compound, symmetry, case, theory, remark, result, measured
MgSb2Sr2, Cmc21, -0.8% [001] uniaxial strain, PET-MAD-S 1.6 (machine-learned potential), -, volume 34.0 Å³/atom, -
Ge3S3Se2Te, P3m1, -, r2SCAN+rVV10, -, density of states within about 0.2 eV of the Fermi level 0.337 states/eV per atom, -
BaMgMoO6Sr, F-43m, -, TASK, -, calculated smallest direct gap 2.915 eV, -
CdLa3Zn, Cmcm, -, HSE06, -, density of states within about 0.4 eV of the Fermi level 0.892 states/eV per atom; shear modulus (Hill average) 21.69 GPa; Young's modulus (Hill average) 54.29 GPa; highest zone-centre vibration of the computed cell 135.2 cm⁻¹; energy of mixing from La3Zn2 and La3Cd2 in the I4/mmm structure 14.04 meV/atom; Poisson's ratio (Hill average) 0.252, -
In2NV2, R-3m, -, PBEsol+DMFT, -, calculated band gap 0.00 eV, -
PSbSiZn, Cc, (001)-plane biaxial strain: +0.75%, r2SCAN+D3(BJ)-ATM, doubtful, mean electronic relative permittivity 12.27; long-wavelength refractive index (mean over directions) 3.502, -
AgC2K, P4/mmm, -, HSE06, -, calculated band gap 3.35 eV, -
AlBa2O6Sb, Fm-3m, -, PBEsol, -, shear modulus (Hill average) 102.7 GPa; Young's modulus (Hill average) 254.0 GPa; elastic constant C11 252.2 GPa; elastic constant C12 114.7 GPa; elastic constant C44 134.5 GPa, -
BrClFr2K2O, I4mm, -, rSCAN, doubtful, hole mass (harmonic mean over directions) 1.866 m_e, -
SeTe7Zn8, P3m1, -, r²SCAN, -, lowest optical phonon at the zone centre (negative if imaginary) 21.36 cm⁻¹, -
MgCd5S4Te2, Cm, -, mBEEF, doubtful, hole mass (harmonic mean over directions) 0.697 m_e, -
Al2GaInZn, I4mm, -, r2SCAN-L, -, density of states within about 0.2 eV of the Fermi level 0.337 states/eV per atom, -
LaLuNb2O8, I-4, -, HSE06, -, calculated smallest direct gap 5.650 eV, -
AgAlS2, P3m1, -, r²SCAN, -, lattice constant a 3.517 Å; lattice constant c 6.853 Å; density 4.502 g/cm³; mean distance to the nearest neighbour 2.412 Å; shortest distance from Ag to its first shell of neighbours 2.425 Å; longest distance from Ag to its first shell of neighbours 2.707 Å, "a = 3.5, c = 6.84 Å (diffraction); AgAlS2 (chalcopyrite, I-42d): density = 3.94 g/cm³"
AlPSeZn, R3m, -, PBEsol, doubtful, mean electron mass 0.14 m_e, -
CdMgSe2, P-4m2, (001)-plane biaxial strain: -3.6%, LDA, -, "energy relative to the unstrained cell 10.36 meV/atom; mean in-plane stress, positive in tension -1.771 GPa", -